DFT results

## indium bismuthide (InBi), (100)-oriented film, about 10 Å thick, with P for the outermost Bi
DFT-PBE results
work function Φ: 4.33 eV

## CuAl₃ (Pm3̄m), (111) surface, 6.8 Å film
EAM (force field) results
surface energy γ: 1.09 J m⁻²

## anatase-type ZrO2 (I41/amd), (110) surface, 4.2 Å film
HSE06@PBE results
calculated band gap: 4.77 eV
measured: bulk ZrO2 (phase not stated): band gap = 5.8 eV

## MoSSe (Cm), nanosheet, 3 layers
r²SCAN+rVV10 results
remark: doubtful
IP: 5.44 eV

## half-Heusler ZrPdSn
DFT-PBEsol results
average volume per atom: 20.9 Å³ per atom
measured: volume = 21.05 Å³/atom (diffraction)

## TiTaC₂ (P4/mmm), (110) surface, 8.8 Å film
PET-MAD-S 1.6 (machine-learned potential) results
surface energy γ: 1.78 J m⁻²

## Ti₅Al₂C₃ MAX phase
DFT-PBE results
a-axis lattice constant: 3.074 Å
lattice parameter c: 48.55 Å
measured: a = 3.064, c = 48.23 Å (powder, X-ray diffraction)

## ZrTaNbGa9 (Cm)
DFT-PBEsol results
N(E) within ~0.4 eV of E_F: 0.219 states/eV per atom
formation energy referenced to the C2/m phases of ZrTa₂Ga₉ and ZrNb₂Ga₉: -0.452 meV/atom

## TaWS4 (P-6m2), neutral W vacancy, 24-atom cell
PBE+D3(BJ) results
N(E) within ~0.4 eV of E_F: 0.633 states/eV per atom

## rock-salt MgSe (Fm-3m)
DFT-r2SCAN results
a-axis lattice constant: 5.464 Å
volumetric mass density: 4.205 g cm⁻³
average nearest-neighbor distance ⟨d_NN⟩: 2.732 Å
Mg–neighbour distance averaged over the 6 closest atoms: 2.732 Å
measured: a = 5.46 Å (rock salt, 300 K, X-ray diffraction), density = 4.21 g/cm³ (rock salt)

## Pb2O3 (Cmcm), (010) surface, 5.5 Å film
DFT-PBEsol results
surface energy γ: 0.35 J m⁻²

## Na₃Cl₂I (P3̄m1), (101̄0) surface, 11.0 Å film
DFT-PBE results
EA: 2.59 eV

## BaPt₅ (P6/mmm)
DFT-PBEsol results
remark: doubtful: the average over energy may be far from the value at the Fermi level itself, and can even change the other way
N(E) within ~0.4 eV of E_F: 0.700 states/eV per atom

## C49-titanium disilicide, (001) surface, 8.9 Å film
DFT-PBEsol results
work function Φ: 4.39 eV
measured: TiSi2 (Fddd): work function = 4 eV

## HfNiSi₂ (Pmn2₁)
DFT-PBE results
average volume per atom: 14.2 Å³ per atom

## calcium nitride bromide (Ca₂NBr) (R3̄m), V_Ca⁰, under +2.25% of biaxial strain in the (0001) plane (on the ordered crystal's own axes), 28-atom cell
DFT-PBEsol results
cell spin magnetic moment: 2 Bohr magnetons
largest single-site spin moment (m_max): 0.473 Bohr magnetons

## MgHgS2 (P4/mmm)
DFT (LDA) results
N(E) within ~0.2 eV of E_F: 0.232 states/eV per atom
mean Fermi velocity ⟨v_F⟩: 5.589 10⁵ m/s

## HfTaNbC₃ (Imm2), N_C (site 2 of 3), 6.67% N
DFT-PBEsol results
N(E) within ~0.4 eV of E_F: 0.285 states/eV per atom

## LaNiSi (I41md), (110) surface, 4.4 Å film
PET-OMat-S (machine-learned potential) results
surface energy γ: 1.06 J m⁻²

## RuAl₂ (I4/mmm), (110) surface, 4.5 Å film
DFT-PBE results
average nearest-neighbor distance ⟨d_NN⟩: 2.585 Å
film thickness t from the outermost nuclear positions: 2.290 Å
minimum interatomic distance: 2.585 Å

## CoNiGeSi (Pmn2₁), (010) surface, 15.8 Å film
DFT-PBE results
remark: doubtful: it includes the strain energy of another functional's geometry
surface energy γ: 2.02 J m⁻²

## Ga₂AlAs₃ (Imm2), (100) surface, 6.0 Å film
PET-OMAD-S (machine-learned potential) results
surface energy γ: 0.72 J m⁻²

## Ni₂CuSn (Ama2)
MACE-MPA-0 (machine-learned potential) results
remark: without LO-TO splitting
ω_max(Γ): 226 cm⁻¹

## CuInSn₂O₆ (R3), V_In⁰, 40-atom cell, from the pure elements
DFT-PBE results
E_f: 3.58 eV